{"compound": "ordered Sc0.75Ga0.25N", "space_group": "Fmmm", "method": "r2SCAN", "cell volume per atom [Å3/atom]": 11.0}
{"compound": "Hf2 Se4 Te2 Zr1", "space_group": "C2/m", "system": "(100) biaxial strain, ε = +1.5%", "method": "PBE+D3(BJ)", "cell volume per atom [Å3/atom]": 26.5}
{"compound": "MoVSe4", "space_group": "Pc", "method": "MACE-MPA-0 (machine-learned potential)", "cell volume per atom [Å3/atom]": 20.5}
{"compound": "B4N3P", "space_group": "Cm", "method": "PBEsol", "cell volume per atom [Å3/atom]": 7.3}
{"compound": "Ge2 Pb1 Si1", "space_group": "Ima2", "system": "chemically ordered, C2", "method": "PBEsol", "cell volume per atom [Å3/atom]": 26.0}
{"compound": "yttrium germanide YGe3", "space_group": "Cmcm", "system": "(001) biaxial strain, ε = -2%", "method": "PBEsol", "cell volume per atom [Å3/atom]": 19.5}
{"compound": "AlB5N6", "space_group": "P-62m", "system": "-1.5% uniaxial strain along [1-100]", "method": "PBE+D3(BJ)", "cell volume per atom [Å3/atom]": 9.4}
{"compound": "ordered NiGe0.125Si0.875", "space_group": "Pm", "system": "(100) biaxial strain, ε = +1.5%", "method": "PBEsol", "cell volume per atom [Å3/atom]": 12.1}
{"compound": "ordered YSc0.5In0.5N2", "space_group": "I4/mmm", "method": "PBEsol", "cell volume per atom [Å3/atom]": 13.3}
{"compound": "WNb2ReS8", "space_group": "Pmm2", "system": "-3% biaxial strain in the (001) plane", "method": "rev-vdW-DF2", "cell volume per atom [Å3/atom]": 17.4}
{"compound": "yttrium scandium aluminum nitride Y3Sc2AlN6", "space_group": "P2/m", "method": "PET-OMat-S (machine-learned potential)", "cell volume per atom [Å3/atom]": 12.9}
{"compound": "potassium thallium iodide KTlI2", "space_group": "P-3m1", "method": "SevenNet-l3i5 (machine-learned potential)", "cell volume per atom [Å3/atom]": 45.6}
{"compound": "Br3 Ge1 Mg2 P1", "space_group": "P4/mmm", "method": "LDA", "cell volume per atom [Å3/atom]": 22.2}
{"compound": "AlB2-type HfB2", "system": "-0.8% uniaxial deformation along [0001]", "measured": "unstrained HfB2 (P6/mmm): volume 9.90 Å³/atom (diffraction)", "method": "SCAN", "cell volume per atom [Å3/atom]": 9.7}
{"compound": "Cu2NiSn intermetallic", "space_group": "Amm2", "system": "+2.4% uniaxial deformation along [010]", "measured": "unstrained Cu2NiSn (Fm-3m): volume 13.26 Å³/atom (diffraction)", "method": "PBEsol", "cell volume per atom [Å3/atom]": 13.4}
{"compound": "ordered PtS0.5Se0.5Te", "space_group": "Pm", "method": "optB88-vdW", "cell volume per atom [Å3/atom]": 23.3}